Q: What does r2SCAN give for Heusler LuAu2In?
A: The V/N is 20.3 Å³/atom.
When it is measured, the volume is 19.84 Å³/atom (diffraction).

Task: estimate the r2SCAN+D3(BJ)-ATM result for the bismuth aluminum oxide Bi3AlO6 (space group Imm2) (remark: doubtful: it includes the strain energy of another functional's geometry).
Answer: formation energy per atom -1.64 eV per atom

Task: estimate the PET-OMAD-S (machine-learned potential) result for Al3B3N5Sb (space group Amm2) (remark: without LO-TO splitting).
Answer: highest Γ-point phonon frequency 1304 cm^-1

Task: estimate the EAM (force field) result for Co3Fe (space group C2/m).
Answer: bulk modulus 164 GPa

Q: What does PBEsol give for Sr3HfTi2O9 (space group Cmmm)?
A: The V/N is 12.5 Å³/atom.

Q: What does r2SCAN give for ordered Sc0.6Ga0.4N (space group I4/mmm)?
A: The lowest ω_opt(Γ) (< 0 if imaginary) is -29.57 cm^-1.

Task: estimate the PBEsol result for the ruthenium nickel silicide RuNiSi2 (space group P21) ((001)-plane biaxial strain: +2%).
Answer: longest center-to-vertex distance in the Ni coordination polyhedron 2.934 Å and relative change in the (001) interplanar spacing -1.717 %

Task: estimate the MACE-MPA-0 (machine-learned potential) result for rhombohedral perovskite cesium tribromogermanate.
Answer: V/N 38.9 Å³/atom